Ti12Zr4Cs8O35Te (P1) by HSE06 -> computed band gap 3.22 eV
AgBa2Na3Te4 (P-3m1) by HSE06 -> computed band gap 2.61 eV
AlRu2Ge (Fm-3m) by r2SCAN -> computed band gap 0.00 eV
Zn13Mg10Cu2Te24 (Pm) by DD-r²SCANH with spin-orbit coupling -> computed band gap 2.32 eV
In8Cu16PbB7Se31Br (P1) by r²SCANh -> computed band gap 1.42 eV
Zn15PdTe15 (Pmn21) by HSE06 -> computed band gap 1.61 eV
BaY3Si8CN13 (P3) by r²SCAN0 -> computed band gap 5.31 eV
CdSe (Pa-3) by HSE06 -> computed band gap 0.84 eV [experiment: CdSe (wurtzite, P63mc): band gap 1.75 eV (298 K)]
ScTi2N3 (Immm) by HSE06 -> computed band gap 0.00 eV
(VO)2(SO4)2·H2O (P-1) by r²SCAN+U+rVV10 -> computed band gap 1.91 eV
MoNb4C5 (I4/m) by r2SCAN -> computed band gap 0.00 eV
SnAl2NaP3 (R3m) by HSE06 -> computed band gap 1.64 eV
GaBe2CuTe4 (I-4) by r2SCAN -> computed band gap 1.08 eV
NaBr (F-43m) by r²SCAN+rVV10 -> computed band gap 4.77 eV [experiment: NaBr (Fm-3m): band gap 7.1 eV]
K2MgTiS4 (Fddd) by HSE06 -> computed band gap 3.25 eV
NiBa6Ge14Si9O54 (P3) by HSE06 -> computed band gap 3.24 eV
NbZrBa2O6 (R-3m) by HSE06 -> computed band gap 0.51 eV
Mg15Cs2H32 (C2/m) by HSE06 -> computed band gap 3.90 eV
InBrCl2 (Cccm) by HSE06 -> computed band gap 4.18 eV
AlGaS3 (Pnma) by r²SCAN+rVV10 -> computed band gap 3.20 eV
Sb2TeSe2 (Pnma) by HSE06 -> computed band gap 1.00 eV
LuLiCs2Cl6 (Fm-3m) by HSE06 -> computed band gap 6.76 eV
Pt2Pd3La (P6/mmm) by r2SCAN -> computed band gap 0.00 eV
Ta3HfC4 (Pm-3m) by r2SCAN -> computed band gap 0.00 eV
orthorhombic SnAg3 by r²SCAN+rVV10 -> computed band gap 0.00 eV [experiment: band gap 0 eV (a metal, no gap)]
Al7MnF24 (P-1) by r²SCAN0 -> computed band gap 4.96 eV
Rh4In3Li2NaF24 (R-3) by r2SCAN -> computed band gap 1.79 eV
Mo2SrO7 (P-1) by HSE06 -> computed band gap 3.70 eV
Fe11O12 (P-1) by r²SCAN+U -> computed band gap 1.35 eV
SnSiO4 (I4_1/amd) by HSE06 -> computed band gap 4.33 eV
P4S10 (P-1) by HSE06 -> computed band gap 3.41 eV
Al2SrSi3S10 (P4/mcc) by r²SCAN+rVV10 -> computed band gap 3.22 eV